Calculated properties

compound; space group; case; theory; result; measured
AlMoB₄; P6/mmm, No. 191; -2.4% strain applied along the [1-100] axis; GGA-PBEsol; "lattice constant a 2.920 Å; lattice constant c 6.727 Å; density 5.471 g/cm³; mean distance to the nearest neighbour 1.915 Å; shortest distance from B to its first shell of neighbours 1.689 Å; longest distance from B to its first shell of neighbours 1.704 Å"; -
B19 TiPt; Pmma; +2% biaxial strain in the (001) plane; r²SCAN; "lattice constant a 4.694 Å; lattice constant b 2.816 Å; lattice constant c 4.781 Å; density 12.77 g/cm³; mean distance to the nearest neighbour 2.727 Å; shortest distance from Ti to its first shell of neighbours 2.727 Å"; TiPt (Pmma): a = 4.59 Å (powder, X-ray diffraction, on the paper's own axes)
Zn₂AcPN₄; I-42m, No. 121; -; r²SCAN; "lattice constant a 5.306 Å; lattice constant c 7.092 Å; density 7.398 g/cm³; mean distance to the nearest neighbour 1.890 Å; shortest distance from Ac to its first shell of neighbours 2.578 Å; longest distance from Ac to its first shell of neighbours 2.578 Å"; -
gold difluoride; Cmce, No. 64; -2% strain applied along the [001] axis; r²SCAN+D3(BJ); "lattice constant a 6.000 Å; lattice constant b 5.931 Å; lattice constant c 5.097 Å; density 8.604 g/cm³; mean distance to the nearest neighbour 2.088 Å; shortest distance from F to its first shell of neighbours 2.088 Å"; -